Calculated properties

Formula	Symmetry	System	Method	Calculated smallest valence-to-conduction band gap at the same k-point [eV]	experiment
As<sub>2</sub>CaGa<sub>2</sub> (11-20) surface	R-3m	8.1 Å slab	DFT-HSE06	0.739	-
scheelite zirconium orthogermanate	-	-	HSE06@PBE	5.839	-
ordered Hf<sub>0.75</sub>Ti<sub>0.25</sub>S<sub>2</sub>	P2/m	two-dimensional crystal, layer count 1	rev-vdW-DF2	0.770	-
RbLuOS	R3m	(11-20) surface, 5.5 Å film	HSE06@PBE	2.954	-
zircon (ZrSiO<sub>4</sub>)	-	(110) slab, 7.0 Å slab	PBE0@PBE	6.955	-
δ-gallium(II) selenide	P6<sub>3</sub>mc	two-dimensional crystal, 2-layer slab	PBE+D3(BJ)	1.538	GaSe (P63mc): band gap 2.3 eV (film, 3 layers, 77 K, scanning tunnelling spectroscopy)
alpha-gallia (0001) surface	-	9.0 Å slab	HSE06@PBE	4.679	bulk Ga2O3 (α (corundum), R-3c): smallest direct gap 5.3 eV
wolframite-type ScNbO4	P2/c	(001) surface, 10.1 Å film	DFT-r2SCAN	3.474	ScNbO4 (P2/c): optical gap 4.8 eV (from a fit with excitons, not a Tauc plot, at room temperature, by diffuse reflectance, on a powder)
ordered Mg<sub>0.5</sub>Cd<sub>0.5</sub>Cl<sub>2</sub>	C2/m	two-dimensional crystal, 3-layer slab	DFT-HSE06	5.458	-
ferroelectric LiNbO3	R3c	-	DFT-HSE06	4.896	smallest direct gap 4.3 eV (single crystal, 298 K, direct transition)
BrIPb	P3m1	two-dimensional crystal, 2-layer slab	DFT-PBEsol	2.545	-
ordered Cd<sub>0.5</sub>Hg<sub>0.5</sub>Se (110) surface	Pmn2<sub>1</sub>	11.4 Å slab	DFT-HSE06	1.492	-
InSbTe<sub>3</sub>	R3m	two-dimensional crystal, layer count 1	PBE+D3	1.041	-
zincblende indium(III) phosphide (110) surface	F-43m	10.5 Å slab	HSE06@PBE	1.622	bulk InP (sphalerite, F-43m): band gap 1.35 eV (at Γ)
Hg2SSe	P3m1	(11-20) surface, 4.3 Å film	HSEsol	2.286	-
CdClHO (11-20) surface	P6<sub>3</sub>mc	3.7 Å slab	DFT-PBEsol	3.498	-
rocksalt rubidium fluoride (001) surface	Fm-3m	17.2 Å slab	DFT-PBEsol	5.055	bulk RbF (Fm-3m): band gap 10.4 eV
Al<sub>2</sub>As<sub>3</sub>Ga	-	slab model of the (010) surface, roughly 12 Å in thickness, a {110} face of the cubic parent, outermost arsenic substituted with phosphorus	HSE06@PBE	2.169	-
AlGaInP<sub>3</sub> (010) surface	Imm2	4.0 Å slab	HSE06@PBE	2.463	-
B<sub>4</sub>N<sub>3</sub>P (010) surface	Cm	6.8 Å slab	DFT-PBEsol	1.703	-
zincblende aluminium phosphide (110) surface	-	5.8 Å slab	DFT-HSE06	1.235	bulk AlP (zincblende, F-43m): smallest direct gap 3.62 eV (300 K, excitonic gap, photoluminescence)
zincblende cuprous chloride (110) surface	F-43m	9.6 Å slab	HSE06+D3(BJ)	2.701	bulk CuCl (F-43m): band gap 3.4 eV
tetragonal scheelite bismuth orthovanadate (001) surface	-	11.6 Å slab	DFT-PBEsol	2.090	-
Bi<sub>2</sub>STe<sub>2</sub>	R3m	-	HSE06@PBE	0.966	Bi2STe2 (R-3m): band gap 0.22 eV (polycrystal, from the Seebeck coefficient against temperature)
ClCsITl (110) surface	P4mm	3.5 Å slab	HSE06@PBE	3.634	-
sodium yttrium chloride (11-20) surface	R-3	10.5 Å slab	HSE06@PBE	5.929	-
Si<sub>2</sub>Sn (100) surface	C2/m	18.5 Å thick hydrogen-passivated film	DFT-PBE	0.506	-
ordered Mg<sub>0.5</sub>Cd<sub>0.5</sub>S<sub>0.5</sub>Se<sub>0.5</sub>	P3m1	-	HSE06@PBE	2.188	-
LaAgO2	R-3m	(11-20) surface, 3.8 Å film	PBE+D3	2.935	-
LiNbO3-type lithium metatantalate (11-20) surface	-	10.4 Å slab	HSE06@PBE	5.317	bulk LiTaO3 (R3c): smallest direct gap 4.9 eV (298 K)
ordered Ga<sub>0.5</sub>Al<sub>0.5</sub>As<sub>0.5</sub>Sb<sub>0.5</sub>	P3m1	-	HSEsol	0.781	-
orthorhombic calcium dichloride (010) surface	Pnnm	12.8 Å slab	HSE06@PBE	6.790	bulk CaCl2 (Pnnm): band gap 10.5 eV (single crystal, XPS and quantum yield)